Calculated properties

Nb6AlSiC4 (P-6m2), substitutional B impurity at the C site (B_C) (site 2 of 2), 1/16 substitution | PBEsol | energy of substitution -0.01 eV
wolframite nickel tungstate | PBEsol | largest local magnetic moment (spin contribution) 1.541 μ_B; vs lab value: ordered moment 2.25 μB (for Ni, by neutron diffraction, on a single crystal)
1T-vanadium ditelluride, 2D form, 2L | vdW-DF-C09 | density of states within about 0.2 eV of the Fermi energy 0.778 states/eV per atom | spin polarization near the Fermi level 44.49 % | largest local magnetic moment (spin contribution) 1.128 μ_B
PdTeSe (P3m1) | PBEsol | atomic volume 21.4 Å³/atom